First-principles data

formula, space group, system, functional, remark, result, measured
Cd2Si2P3Bi, C2, -, r2SCAN, -, atomic volume 23.8 Å³/atom, -
InSbTe3, P21/m, on the lattice of BiSbTe3, HSE06, -, calculated band gap 0.47 eV, -
Pb4CdS5, R-3m, -, PET-OMAD-S (machine-learned potential), without LO-TO splitting, top zone-centre optical mode 238 cm^-1, -
Fr2K2OBr2, I4/mmm, -, PBE0-1/3, -, calculated min. direct gap 3.547 eV, -
NaFe2BiO6, R3, -, PBEsol, -, atomic volume 10.4 Å³/atom, -
ZrPdGe, P-62m, -, HSE03, -, density of states within about 0.2 eV of the Fermi energy 0.225 states/eV per atom, -
BaCu2O2, I41/amd, -, HSE06, -, lattice parameter along the a axis 5.755 Å; lattice constant c 10.04 Å; ρ 5.918 g/cc; mean NN distance 1.993 Å; shortest O–neighbor distance in the first coordination shell 1.835 Å; largest O–ligand distance in the first coordination shell 1.835 Å, "a = 5.722, c = 10.064 Å (diffraction)"
K3AgBr2, I4/mmm, -, r2SCAN, -, mh* (harmonic average over directions) 2.789 m_0, -
CsCaP, P4/nmm, +0.5% biaxial strain in the (001) plane, PBEsol, -, lowest optical-branch frequency at the BZ center (negative for an imaginary mode) 48.46 cm^-1; mean clamped-ion dielectric constant 6.042; zero-frequency electronic refractive index (directional average) 2.458; birefringence (ne − no) -0.019, -
BeCuP, P63mc, -, r2SCAN, without LO-TO splitting, top zone-centre optical mode 647 cm^-1, -
CaMgIn2, Fm-3m, -, PBEsol, -, ΔHf -0.35 eV atom⁻¹, -
ordered Cd0.2Hg0.4Zn0.4Se, I-4m2, -1% biaxial strain in the (001) plane, r2SCAN, -, lattice strain perpendicular to the (001) planes 1.323 %, -
YSc2InN4, I4/mmm, +2% uniaxial strain along [110], HSE06, -, calculated band gap 1.66 eV, -
zinc-blende AlAs, F-43m, -1.5% biaxial strain in the (001) plane, DD-RSH-CAM, -, calculated min. direct gap 2.946 eV, "unstrained AlAs (zincblende, F-43m): smallest direct gap = 3.03 eV (300 K, excitonic gap, photoluminescence)"
AlHfTaO6, P42nm, -, r2SCAN, -, calculated min. direct gap 3.398 eV, -
CaThIBr5, P1, -, rVV10, -, CBM effective mass 1.40 m_0, -
MnIrTe, F-43m, -, LDA, -, ΔHf 0.15 eV atom⁻¹, -
BaHgZn2Ga, Imm2, at 2 GPa, HISS+SOC, -, density of states within about 0.2 eV of the Fermi energy 0.416 states/eV per atom, -
ordered Ge0.25Sn0.75, I-42d, -, TASK, -, density of states within about 0.2 eV of the Fermi energy 0.007 states/eV per atom, -
ZnGa6SnN8, P-42m, -, r2SCAN, -, calculated min. direct gap 1.281 eV, -
Pd3Au3Cu3InSn2, P-1, -, PET-MAD-S 1.6 (machine-learned potential), -, compression modulus 120 GPa, -
SrMg2Bi2, I4/mmm, +2% biaxial strain in the (001) plane, HSE06, doubtful: the gap is so narrow that the bands may be crossed or inverted, calculated band gap 0.14 eV, -
ordered MgS0.5Te0.5, P3m1, -, r2SCAN, -, atomic volume 27.8 Å³/atom, -
InAl3SbAs3, P3m1, -, LDA, -, atomic volume 25.0 Å³/atom, -
RuNO2F6, Cmmm, at 6 GPa, HSE06+D3(BJ), -, calculated band gap 3.48 eV, -
GaInNAs, Pmn21, -, rev-vdW-DF2, -, atomic volume 19.5 Å³/atom, -
Pd3WSe5, R3, -, PBEsol, -, density of states within about 0.2 eV of the Fermi energy 0.474 states/eV per atom; Hill shear modulus 19.53 GPa; Young's modulus (Voigt–Reuss–Hill average) 54.98 GPa; elastic modulus C11 147.4 GPa; elastic modulus C12 88.22 GPa; elastic modulus C13 72.30 GPa, -
LaRu2Sb2, I4/mmm, -, HSE06, without LO-TO splitting, top zone-centre optical mode 259 cm^-1, -
NbRuCu, I4mm, -, r2SCAN, -, density of states within about 0.2 eV of the Fermi energy 0.624 states/eV per atom; average band velocity magnitude at EF 2.089 10⁵ m/s; unscreened plasma energy averaged over polarisation directions 2.869 eV; unscreened plasma energy in the basal plane 2.738 eV; intraband plasma frequency ωp (E ∥ c) 3.116 eV; ⟨ρλ⟩ (orientational average) 22.85 10⁻¹⁶ Ω m², -
Bi2Te3, C2/m, -, vdW-DF2, -, calculated band gap 0.53 eV, "Bi2Te3 (tellurobismuthite, R-3m): band gap = 0.15 eV"
La2YSc, Pmmm, -, r2SCAN, -, ΔHf 0.04 eV atom⁻¹, -
RbKNaBi, F-43m, -, MACE-MPA-0 (machine-learned potential), -, lowest optical-branch frequency at the BZ center (negative for an imaginary mode) 49.94 cm^-1, -